First-principles data

Q: What does PET-OMAD-S (machine-learned potential) give for MgMoN2 (P63/mmc) (+1% uniaxial strain along [0001])?
A: The average volume per atom is 9.6 Å³/atom.
In the lab, unstrained MgMoN2 (P63/mmc) shows a volume of 9.68 Å³/atom (298 K, diffraction).

Q: What does BLYP give for tetragonal TiGeO4 (P-42_1m, no. 113)?
A: The average volume per atom is 10.5 Å³/atom.

Q: What does optB88-vdW give for Ba2IrZnN (P4/mmm)?
A: The N(E) within ~0.2 eV of EF is 0.460 states/eV per atom.

Q: What does HSE06+BSE give for trigonal RaSr2Se3 (P-3m1, no. 164) (+2% (11-20) biaxial strain, out-of-plane dimension fixed)?
A: The n(589 nm) with excitonic effects is 2.559.

Q: What does PBEsol+D3 give for cubic perovskite rubidium magnesium chloride (-1% isotropic strain within the (110) plane)?
A: The lowest optical phonon frequency at Γ (imaginary shown as negative) is 81.51 cm⁻¹.

Q: What does PBEsol give for orthorhombic MgHg2O3 (Immm, no. 71)?
A: The average volume per atom is 12.9 Å³/atom.

Q: What does LAK give for cubic La3AlC (Pm-3m, no. 221)?
A: The N(E) within ~0.2 eV of EF is 0.458 states/eV per atom.

Task: estimate the PBEsol result for tetragonal CaZr2Co2 (I4/mmm, no. 139).
Answer: formation energy from the elements -0.08 eV atom⁻¹

Task: estimate the r²SCAN result for WTaAl2 (Cmmm).
Answer: lowest optical phonon frequency at Γ (imaginary shown as negative) 53.16 cm⁻¹

Q: What does PET-OMat-S (machine-learned potential) give for orthorhombic MgZn3S4 (Amm2, no. 38)?
A: The average volume per atom is 21.9 Å³/atom.

Q: What does MS1 give for rhombohedral LaPdNiZn (R3m, no. 160)?
A: The N(E) within ~0.2 eV of EF is 0.473 states/eV per atom and the average band velocity magnitude at EF is 4.525 10⁵ m/s.

Q: What does MACE-MPA-0 (machine-learned potential) give for orthorhombic Sn5Ge2Si3 (Imm2, no. 44) (-1.6% isotropic strain within the (100) plane) (remark: without LO-TO splitting)?
A: The highest phonon wavenumber at q = 0 (without LO–TO splitting) is 371 cm⁻¹.

Task: estimate the PBEsol result for WV2 (Fd-3m).
Answer: average volume per atom 13.8 Å³/atom

Task: estimate the r2SCAN+rVV10 result for rhombohedral Sc5Al2N7 (R-3m, no. 166).
Answer: reciprocal of the direction-averaged inverse hole effective mass 0.433 m_0

Task: estimate the HSE06 result for rhombohedral PbReF6 (R-3, no. 148).
Answer: lowest optical phonon frequency at Γ (imaginary shown as negative) 44.56 cm⁻¹

Task: estimate the r²SCAN result for trigonal zinc silicon nitride (P3m1, no. 156).
Answer: lattice parameter a 3.045 Å, unit-cell parameter c 5.221 Å, calculated density 4.813 g/cc, avg. NN distance rNN 1.776 Å, minimum first-shell distance around Zn 1.942 Å and first-shell Zn bond distance (max.) 2.101 Å

Task: estimate the r²SCAN result for zinc-blende gallium arsenide (F-43m, no. 216) ([111] axis strained uniaxially by +2.4%).
Answer: calculated minimum vertical band gap 0.720 eV
Experimentally, unstrained GaAs (sphalerite, F-43m) has a band gap of 1.43 eV (at Γ).

Task: estimate the RS-DDH result for trigonal CsCu3Se2 (P-3m1, no. 164).
Answer: calculated band gap 2.93 eV

Task: estimate the PBEsol result for MgLaCu2 (P63/mmc).
Answer: formation energy from the elements -0.13 eV atom⁻¹

Q: What does PBEsol give for tetragonal K2CdSnS4 (I-42m, no. 121) (external pressure of 3 GPa)?
A: The static k value is 8.9.

Task: estimate the PBEsol result for BaSr3Hf4O12 (P4/mmm) (remark: doubtful: two programs disagree under PBEsol).
Answer: formation energy from the elements -3.39 eV atom⁻¹

Q: What does PBEsol give for L10 NiFe (P4/mmm) (+3.6% shear strain between [001] and [100])?
A: The lowest optical phonon frequency at Γ (imaginary shown as negative) is 206.2 cm⁻¹.

Q: What does r²SCAN give for LiInSSe (I212121) (-1.5% uniaxial strain along [100])?
A: The ΔE vs. the undeformed cell is 0.413 meV/atom and the uniaxial tensile stress (negative in compression) is -0.353 GPa.

Q: What does PET-MAD-S 1.6+D3(BJ) (machine-learned potential) give for In2S3 (R-3c) (+1% biaxial strain in the (10-10) plane)?
A: The lowest optical phonon frequency at Γ (imaginary shown as negative) is 63.97 cm⁻¹.